DFT results

[Stillinger-Weber (force field)] Cd2Zn6S5Se3 (space group P3m1) (remark: without LO-TO splitting): ω_max(Γ) = 454 cm^-1
[rigid-ion Morse (force field)] tetragonal SrTiO₃, -1.5% uniaxial strain along [001] (remark: doubtful): V/N = 12.0 Å³/atom; vs experimental value: unstrained SrTiO3 (I4/mcm): volume 11.84 Å³/atom (diffraction)
[revPBE] ZrP₂S₆ (space group #43): hole effective mass (harmonic mean over directions) = 1.804 m_0
[PET-OMAD-S (machine-learned potential)] ordered Hf₀.₅Zr₀.₅Se₀.₇₅S₁.₂₅, 2D form, +3% biaxial strain in its plane: elastic strain energy = 16.58 meV atom⁻¹, mean normal membrane stress (tension positive) = 2.180 N/m
[PET-OMAD-S (machine-learned potential)] BaSrTi2O6 (space group P4/mmm) (remark: doubtful: the cells may differ in a second way, such as a distortion that only some of them made, so their differences needn't come from the stated change): V/N = 12.2 Å³/atom
[HSEsol] HfSe₂, 2D form: calculated minimum direct energy gap = 2.230 eV
[PW91] ordered Ta₀.₅Nb₀.₅O₂ (space group #65): density of states within about 0.2 eV of the Fermi energy = 0.489 states/eV per atom
[PET-OMat-S (machine-learned potential)] ordered Ge₀.₅Si₀.₅O₂ (space group #113), -2.4% biaxial strain in the (100) plane: V/N = 8.6 Å³/atom
[DFT-PBE] GaAl2PAs2 (space group I-4m2), +2% biaxial strain in the (001) plane (remark: doubtful): mean high-frequency relative permittivity = 10.56, directionally averaged long-wavelength refractive index = 3.249
[rev-vdW-DF2] CdFeO₂ (space group #123): compression modulus = 128 GPa
[SevenNet-l3i5 (machine-learned potential)] Ta₂NbN₃ (space group #155): stiffness matrix element C44 = 184.8 GPa, Poisson's ratio (Hill) = 0.258, longitudinal wave velocity of the polycrystalline aggregate = 6.885 km/s, polycrystalline transverse sound velocity = 3.931 km/s, Debye temperature derived from elastic moduli = 584.8 K
[rigid-ion Morse (force field)] MgZn5O6 (space group P-4m2), -1.5% uniaxial strain along [100]: V/N = 11.7 Å³/atom
[DFT-PBEsol] Ba3AlAs3 (space group Cmce), +4.5% biaxial strain in the (001) plane, other dimensions held (remark: doubtful): elastic strain energy = 33.68 meV atom⁻¹
[DFT-PBEsol] ZrTa₄W₃C₈ (space group #160), -2.4% biaxial strain in the (0001) plane, other dimensions held: calculated band gap E_g = 0.00 eV
[DFT (LDA)] ordered SnGeTe₂.₂₅S₀.₇₅ (space group #1), -1.5% uniaxial strain along [100] (remark: doubtful: the gap is so narrow that the bands may be inverted): hole effective mass (harmonic mean over directions) = 0.643 m_0
[PET-OMAD-S (machine-learned potential)] Sr₂SnTiO₆ (space group #123), at 3 GPa: V/N = 12.4 Å³/atom